compound, symmetry, case, theory, result, observed
Ca3SnTe4, R-3m, -, r2SCAN+rVV10, total magnetic moment per atom 0.00 Bohr magnetons per atom, -
Zr6ON2, Pnnm, -, r²SCAN, total magnetic moment per atom 0.00 Bohr magnetons per atom, -
TlPt2S3, P-3m1, -, HSE, volume 22.9 Å^3/atom, -
boron nitride, F-43m, -, DD-r2SCANH, calculated energy gap 6.70 eV, band gap = 6.4 eV (cubic)
Al4SiC4, Pnma, -, r2SCAN+rVV10, B0 182 GPa, "Al4SiC4 (P63mc): bulk modulus = 182 GPa (powder, 295 K, energy-dispersive synchrotron X-ray diffraction to 6 GPa)"
Sc5Sb3Te2, Immm, -, r2SCAN+rVV10, total magnetic moment per atom 0.00 Bohr magnetons per atom, -
Ni3As2, Ibam, -, r²SCAN, "r2SCAN resistivity of a square wire of width 8 nm at room temperature, including any spin-orbit correction 28.6 micro-ohm cm; τ_Drude (300 K, r2SCAN, SOC-corrected where applicable) 13.5 fs; ρph(77 K) from Ziman's formula (r2SCAN, with any SOC correction) 3.27 micro-ohm cm; plasma frequency ωp (r²SCAN, with any spin-orbit correction) 4.10 eV; phonon-limited TCR at room temperature (r2SCAN, including any SOC correction) 0.364 % per K; resistivity along the most resistive direction divided by that along the least resistive (r²SCAN, any spin-orbit correction included) 1.29", -
Ba3Bi5, Fdd2, -, r2SCAN+rVV10, total magnetic moment per atom 0.00 Bohr magnetons per atom, -
Zr2AlN MAX phase, -, -, anisotropic Eliashberg theory in r2SCAN, anisotropic Eliashberg Tc (r2SCAN) 0.4 K, -
Ni2GaAl2, P-3m1, "(10-10) surface, no spin", r²SCAN, surface energy γ 1.82 J/m², -
Sc2Ti2O7, C2/c, -, r2SCAN+U+rVV10, calculated energy gap 3.36 eV, -
RbIn2As2, C2/m, -, GGA-PBEsol, ρ(300 K) 46.6 micro-ohm cm, -
Sc4BiS2, Cmcm, -, r²SCAN, B0 88 GPa, -
Mg3BN3, P63/mmc, -, strained cells' stresses (r2SCAN), longitudinal (P-wave) modulus fed into AMSET 164 GPa, -
double perovskite neodymium magnesium titanate, -, -, r²SCAN, B0 167 GPa, -
Sc2BiO, P4/nmm, -, r2SCAN+rVV10, volume 18.5 Å^3/atom, -